Simulation summary

Crystal	Space group	Case	Theory	Remark	Volume [Å³/atom]	lab value
orthorhombic PtPdNiGa	Pmmm, #47	-	GGA-PBEsol	-	13.4	-
tetragonal Pb4CdS5	I4, #79	-	GGA-PBEsol	-	24.6	-
tetragonal Mo3Re5	P4/mmm, #123	-	GGA-PBEsol	-	14.9	-
monoclinic HgMoO4	P2/c, #13	-	PET-OMat-S (machine-learned potential)	-	13.6	HgMoO4 (C2/c): volume 13.58 Å³/atom (diffraction)
monoclinic MoTe2	-	at 0.5 GPa	rev-vdW-DF2	-	25.1	MoTe2 (P63/mmc) at ambient pressure: volume 24.96 Å³/atom (diffraction)
hexagonal URhAl	P-62m, #189	-	PET-OMat-S (machine-learned potential)	-	18.7	volume 18.79 Å³/atom (diffraction)
triclinic C5H6N2O4	P-1, #2	+2% biaxial strain in the (010) plane	HSE06+D3	-	9.7	unstrained C5H6N2O4 (P-1): volume 9.88 Å³/atom (293 K, diffraction)
VMo2Si3C6	P3m1	+1% uniaxial strain along [1-100]	GGA-PBEsol	-	11.2	-
monoclinic Ca5Pt4	C2/m, #12	+2.25% biaxial strain in the (001) plane	GGA-PBEsol	-	23.8	-
MgZn3SeTe3	P3m1	-	M06-SX	-	28.0	-
trigonal YScAu2Sn2	P3m1, #156	-	r²SCAN	-	22.5	-
orthorhombic ordered In0.75Ga0.25Te	Pmmm, #47	-2.4% uniaxial strain along [010]	PET-OMAD-S (machine-learned potential)	-	27.7	-
trigonal Pt2ZnAl2	P-3m1, #164	at 8 GPa	vdW-DF3-opt2	-	15.3	-
cubic CaSiO3 perovskite	Pm-3m, #221	at 3 GPa	LDA	-	8.7	CaSiO3 (P-1) at ambient pressure: volume 12.18 Å³/atom (diffraction)
tetragonal Sc2PtCu2	I4/mmm, #139	-2.4% uniaxial strain along [110]	GGA-PBEsol	-	15.5	-
rhombohedral Bi3In3ZrTe8	R-3m, #166	-	GGA-PBEsol	-	33.3	-
NbMoS4	R3m	at 4.5 GPa	r2SCAN+D3(BJ)	-	17.1	-
cubic TiFe2Si	Fm-3m, #225	-	r²SCAN	-	11.3	-
monoclinic ordered Ga0.75Al0.25As	Cm, #8	-	r²SCAN	-	22.8	-
trigonal Cd5ZnS3Se3	P3m1, #156	-	SevenNet-l3i5 (machine-learned potential)	-	27.0	-
rhombohedral VIn3O6	R3, #146	spins alternating (10-10) planes	GGA-PBEsol	-	12.0	-
zircon ScVO4	-	+3% biaxial strain in the (110) plane	HSE06	-	12.0	unstrained ScVO4 (I41/amd): volume 11.79 Å³/atom (296 K, diffraction)
rhombohedral CaBi2TiO6	R3, #146	at 4 GPa	GGA-PBEsol	-	13.2	-
hexagonal Hf2GaN	P63/mmc, #194	-	r²SCAN	-	15.4	-
RbKMg2BiSb	Pmm2	-	SevenNet-0 (machine-learned potential)	-	35.7	-
orthorhombic ordered GdNi4Sn0.5Ge0.5	Immm, #71	-	GGA-PBEsol	-	14.3	-
monoclinic Y2FeC2	C2/m, #12	-	GGA-PBEsol	-	15.1	-
orthorhombic ordered Hf0.75Ti0.25O2	Pmmm, #47	at 1.5 GPa	PET-OMAD-S (machine-learned potential)	-	10.2	-
CsCl-type CoGa	-	+1.5% biaxial strain in the (111) plane	r2SCAN+rVV10	-	11.6	unstrained CoGa (Pm-3m): volume 11.92 Å³/atom (diffraction)
triclinic C4H10Se	P1, #1	-	r2SCAN+D3(BJ)	doubtful	9.3	-
Rb2Ga2As2O	C2/m	-	LDA	-	22.9	-
monoclinic K6GaBAs4	C2, #5	-	r²SCAN	-	34.2	-